How well do first-principles methods describe nevskite (BiSe) (P-3m1)?

### Highest zone-center phonon (calculated without LO-TO splitting)
| source | value | notes |
|---|---|---|
| r2SCAN+rVV10 | 175 cm⁻¹ | calculated |
| measured | 156 cm⁻¹ | single crystal, Raman at room temperature |

### Formation energy
| source | value | notes |
|---|---|---|
| rev-vdW-DF2 | -0.317 eV/atom | calculated |
| r2SCAN+D4 | -0.361 eV/atom | calculated |
| PET-OMat-S+D3(BJ) (machine-learned potential) | -0.322 eV/atom | calculated |
| PBE+D3(BJ) | -0.332 eV/atom | calculated |
| PBE | -0.321 eV/atom | calculated |
| vdW-DF-C09 | -0.354 eV/atom | calculated |
| vdW-DF3-opt2 | -0.321 eV/atom | calculated |
| r²SCAN | -0.353 eV/atom | calculated |
| r2SCAN+D3(BJ) | -0.363 eV/atom | calculated |
| r2SCAN+rVV10 | -0.36 eV/atom | calculated |
| LDA | -0.273 eV/atom | calculated |
| measured | -46.1 kJ/mol, or -0.2389 eV/atom | formation enthalpy, 298.15 K |
| measured | -44 kJ/mol, or -0.228 eV/atom | formation enthalpy, 298.15 K, solution calorimetry |
| measured | -48.1 kJ/mol, or -0.249 eV/atom | formation enthalpy, 298.15 K, direct synthesis calorimetry |

### Lattice constant a
| source | value | notes |
|---|---|---|
| r2SCAN+D3(BJ) | 4.213 Å | calculated |
| rev-vdW-DF2 | 4.245 Å | calculated |
| PBE+D3(BJ) | 4.219 Å | calculated |
| r2SCAN+rVV10 | 4.22 Å | calculated |
| measured | 5.99 Å | 298 K |
| measured | 4.206 Å | trigonal layered, 300 K, synchrotron powder XRD |

### Lattice constant c
| source | value | notes |
|---|---|---|
| PBE+D3(BJ) | 22.64 Å | calculated |
| r2SCAN+D3(BJ) | 23.39 Å | calculated |
| rev-vdW-DF2 | 22.98 Å | calculated |
| r2SCAN+rVV10 | 23.39 Å | calculated |
| measured | 22.8 Å | nevskite |
| measured | 22.892 Å | trigonal layered, 300 K, synchrotron powder XRD |

### Lattice thermal conductivity at 300 K
| source | value | notes |
|---|---|---|
| r2SCAN+rVV10 | 1.5 W/(m K) | calculated |
| measured | 0.6 W/(m K) | thermal conductivity, 300 K, less the electrons' part |

### Density
| source | value | notes |
|---|---|---|
| r2SCAN+D4 | 7.88 g/cm³ | calculated |
| PBE | 7.45 g/cm³ | calculated |
| r²SCAN | 7.65 g/cm³ | calculated |
| r2SCAN+rVV10 | 7.96 g/cm³ | calculated |
| rev-vdW-DF2 | 7.96 g/cm³ | calculated |
| r2SCAN+D3(BJ) | 7.977 g/cm³ | calculated |
| LDA | 8.5 g/cm³ | calculated |
| PBE+D3(BJ) | 8.238 g/cm³ | calculated |
| measured | 8.31 g/cm³ | nevskite |
| measured | 8.4 g/cm³ | hexagonal |
| measured | 7.98 g/cm³ | - |